According to PBE+D3(BJ), WTi2ReS8 (space group P-6m2) has a net spin moment of 0.04 μ_B/atom.

At the revPBE level, TiSiCSn (space group Pmm2) shows a net spin moment of 0.32 μ_B/atom.

At the PBE+U level, ReCr2O6 (space group P42/mnm) shows a net spin moment of 0.78 μ_B/atom.

At the PBE level, Cr3NbN4 (space group P4/mmm) shows a net spin moment of 0.98 μ_B/atom.

According to PBEsol, Fe3Ga (space group Fm-3m) (on the lattice of Fe3Si) has a net spin moment of 1.39 μ_B/atom.

At the PBE level, Ti2VS2Se4 (space group P3m1) shows a net spin moment of 0.11 μ_B/atom.

According to PBE, RuH3 (space group R-3c) (at 4 GPa) has a net spin moment of 0.00 μ_B/atom.

At the PBEsol level, MnAsO3 (space group R3m) shows a net spin moment of 0.80 μ_B/atom.

At the PBEsol level, B2 NiMn shows a net spin moment of 2.15 μ_B/atom.

At the PBEsol+U level, CaCr2O4 (space group Imma) shows a net spin moment of 0.00 μ_B/atom.

According to PBE, CuFeC2O6 (space group R-3) (-2.25% biaxial strain in the (0001) plane) has a net spin moment of 0.50 μ_B/atom.

According to PBE, ordered K0.5Rb1.5NiO2 (space group Amm2) (-2.4% biaxial strain in the (001) plane) has a net spin moment of 0.40 μ_B/atom.

According to PBEsol, CoPt3Cu3 (space group Imm2) (+1.5% biaxial strain in the (001) plane) has a net spin moment of 0.31 μ_B/atom.

According to optB86b-vdW, TiCrN2 (space group P4/mmm) (on the lattice of TiMoN2) has a net spin moment of 0.63 μ_B/atom.

According to rSCAN, Fe2InO4 (space group R-3m) (spins ferromagnetic) has a net spin moment of 1.29 μ_B/atom.

According to PBEsol, BeCo (space group Pm-3m) has a net spin moment of 0.19 μ_B/atom.

At the PBE+U level, CaVSi2O7 (space group Cmcm) shows a net spin moment of 0.09 μ_B/atom.

According to PBE+U, CaEuHg (space group Pnma) has a net spin moment of 2.56 μ_B/atom.

At the PBEsol level, TiPtTe4 (space group P2/m) shows a net spin moment of 0.00 μ_B/atom.

According to HSE06, GdGa2AlO6 (space group R3) (on the lattice of InGa2AlO6) has a net spin moment of 0.70 μ_B/atom.

At the PBEsol level, double perovskite Sr2FeCoO6 (space group Fm-3m) shows a net spin moment of 0.57 μ_B/atom. Experimentally, SrFe0.5Co0.5O3 (alloy, Pm-3m) has a saturation moment per atom of 0.604 μB.

At the HSE06 level, tetragonal PbVO3 (spins alternating (100) planes) shows a net spin moment of 0.00 μ_B/atom.

According to r²SCAN, RbKCrO3 (space group Cmce) has a net spin moment of 0.00 μ_B/atom.

According to rVV10, NiO (space group Pmn21) (on the lattice of SnO) has a net spin moment of 0.09 μ_B/atom.